First-principles data

When CuIn3P2Te2 [Fmm2] is calculated with DFT-r2SCAN, the mean atomic volume is 27.9 Å^3/atom.
We ran r2SCAN+rVV10 on monoclinic Hf2NaK3Se6 [#12] (no spin) and found that its mean atomic volume is 26.4 Å^3/atom.
We ran DFT-r2SCAN on orthorhombic Ni5Co5Fe2 [#25] and found that its mean atomic volume is 10.8 Å^3/atom.
When Y4NS3 [I4/mmm] is calculated with DFT-r2SCAN, the mean atomic volume is 19.7 Å^3/atom.
In the lab, V3B4 (Immm) shows a volume of 8.52 Å³/atom (diffraction). When orthorhombic V3B4 [#71] is calculated with DFT-r2SCAN, the mean atomic volume is 8.4 Å^3/atom.
We ran DFT-r2SCAN on hexagonal AlNi6Ta [#194] and found that its mean atomic volume is 11.4 Å^3/atom.
When orthorhombic CoLa2C [#71] is calculated with r2SCAN+rVV10, the mean atomic volume is 24.3 Å^3/atom.
When LaBi3Ni4O12 [P1] is calculated with r2SCAN+U+rVV10, the mean atomic volume is 11.7 Å^3/atom.
We ran r2SCAN+rVV10 on AgMgF3 [Pnma] and found that its mean atomic volume is 11.7 Å^3/atom.
In experiments on ZnTe (F-43m), the volume is 28.08 Å³/atom (diffraction). When zincblende ZnTe is calculated with DFT-r2SCAN, the mean atomic volume is 28.6 Å^3/atom.
In the lab, Ag3PO4 (P-43n) shows a volume of 13.68 Å³/atom (diffraction). When Ag3PO4 [P-43n] is calculated with DFT-r2SCAN, the mean atomic volume is 13.6 Å^3/atom.
In the lab, GaZr2 (I4/mcm) shows a volume of 20.39 Å³/atom (diffraction). We ran DFT-r2SCAN on tetragonal GaZr2 [#140] and found that its mean atomic volume is 20.3 Å^3/atom.
When monoclinic B4C [#8] is calculated with DFT-r2SCAN, the mean atomic volume is 7.2 Å^3/atom.
Experimentally, TaSnS2 (P63/mmc) has a volume of 20.49 Å³/atom (diffraction). We ran DFT-r2SCAN on hexagonal TaSnS2 [#194] and found that its mean atomic volume is 21.0 Å^3/atom.
We ran DFT-r2SCAN on tetragonal Ga11ZnTi4 [#99] and found that its mean atomic volume is 15.3 Å^3/atom.
When monoclinic Ni3HfSi2 [#12] is calculated with DFT-r2SCAN, the mean atomic volume is 12.8 Å^3/atom.